Calculations on SnSi5C6 (Cm) (-3.6% biaxial strain in the (001) plane) with r2SCAN yield an electron effective mass of 0.36 m_e.
Calculations on monoclinic Ga4Al4NP7 (Cm) with PET-OMAD-S (machine-learned potential) yield a θD from elastic constants of 455.0 K.
With rVV10, we obtain for monoclinic PbSeO3 (P21/m) (+0.8% (001) biaxial strain) a longest Se bond length in the first coordination shell of 1.754 Å and a perpendicular strain ε⊥ along the (001) normal of -0.531 %.
Calculations on tetragonal TaTi2W4Al (P4/mmm) with r2SCAN yield a crystal density of 13.41 g/cm³, a mean nearest-neighbour distance of 2.746 Å, an a of 4.546 Å, a cell parameter along the c axis of 6.225 Å and a mean distance d_avg of the 8 nearest atoms from the Ti site of 2.755 Å.
With LDA, we obtain for tetragonal BaAl2HfO6 (P4/mmm) (remark: doubtful: it includes the strain energy of another functional's geometry) an enthalpy of formation of -3.2 eV per atom.
Calculations on In2AlAs3 (P3m1) with MACE-MPA-0 (machine-learned potential) yield a volume of 27 Å3/atom.
Calculations on orthorhombic InBAsSb (Pmm2) (+0.5% (001) biaxial strain) with PBEsol yield a volume of 22 Å3/atom.
Calculations on monoclinic Nb2TiWO8 (Cm) (external pressure of 9 GPa) with PET-OMat-S (machine-learned potential) yield a volume of 13 Å3/atom.
With PBEsol, we obtain for trigonal ordered In0.5Ga0.5P (P3m1) ((0001) biaxial strain, ε∥ = +2.4%, ε⊥ = 0) a strain-induced change in total energy of 13.14 meV per atom and a direction-averaged in-plane stress σip (positive for tension) of 3.765 GPa.
With PBE, we obtain for rhombohedral ZnTlGaO4 (R3m) (-1% uniaxial deformation along [11-20]) a strain-induced change in total energy of 0.481 meV per atom and a σ_uniaxial (tensile > 0) of -1.194 GPa.
With LDA, we obtain for LaNdH6 (R-3m) (+1.5% biaxial strain in the (0001) plane, other dimensions held) a magnetic moment of 0.4 Bohr magnetons per atom.
Calculations on hexagonal Co2Si (P63/mmc) with LDA (remark: doubtful: it includes the strain energy of another functional's geometry) yield an enthalpy of formation of -0.5 eV per atom. When Co2Si (Pnma) is measured, the formation enthalpy is -115 kJ/mol, or -0.399 eV/atom (298 K).
With PBEsol, we obtain for rhombohedral Li2TaNbO6 (R3) (-3% uniaxial deformation along [0001]) an average lateral strain of 0.884 %.
Calculations on tetragonal SnGeSi2N4 (I-4) with LDA yield a volume of 12 Å3/atom.
Calculations on tetragonal Hf2N (P42/mnm) (-1.2% (110) biaxial strain) with PBE yield a near-Fermi-level density of states (DOS, window half-width ≈ 0.2 eV) of 0.407 states/eV per atom.
Calculations on In3Al2Sb5 (I-4m2) with PBEsol yield a calculated bandgap of 0.0 eV.
With GLLB-SC, we obtain for TiSi2O6 (C222) a calculated smallest valence-to-conduction band gap at the same k-point of 7.010 eV.
With PBE, we obtain for rhombohedral Mg2SnGeO6 (R3) an isotropic shear modulus μ (Hill approximation) of 94.87 GPa, a Young's modulus (Voigt–Reuss–Hill average) of 239.2 GPa, a single-crystal elastic constant C11 of 303.6 GPa, a single-crystal elastic constant C12 of 113.4 GPa and a single-crystal elastic constant C13 of 95.31 GPa.
Calculations on trigonal PbSnCO (P3m1) with rSCAN (remark: doubtful: it includes the strain energy of another functional's geometry) yield an enthalpy of formation of 0.0 eV per atom.
With PET-OMat-S (machine-learned potential), we obtain for tetragonal RbN2 (I4/mmm) (-0.75% (100) biaxial strain) a lowest optical phonon frequency at Γ (imaginary shown as negative) of 136.7 cm^-1.
Calculations on orthorhombic ZrNi7Si8 (Amm2) (at the lattice parameters of ZrTi7Si8) with PBE yield a near-Fermi-level density of states (DOS, window half-width ≈ 0.4 eV) of 0.550 states/eV per atom.
With vdW-DF-cx, we obtain for trigonal HfTe2 (P-3m1) a bulk elastic modulus of 36 GPa.
Calculations on monoclinic InVSe4 (P21/c) (+0.5% uniaxial deformation along [010]) with MACE-MPA-0 (machine-learned potential) yield a volume of 22 Å3/atom.
With PBEsol, we obtain for B2 RuAl (Pm-3m) a bulk elastic modulus of 219 GPa. In experiments on it, the bulk modulus is 208 GPa (polycrystal, experimental column of Table 8).